How well do first-principles methods describe KHoS2 (R-3m)?

Volume. Measurements give 25.39 Å³/atom (303 K, diffraction). Calculations give 25.49 Å³/atom with r2SCAN and 25.11 Å³/atom with r²SCAN+rVV10.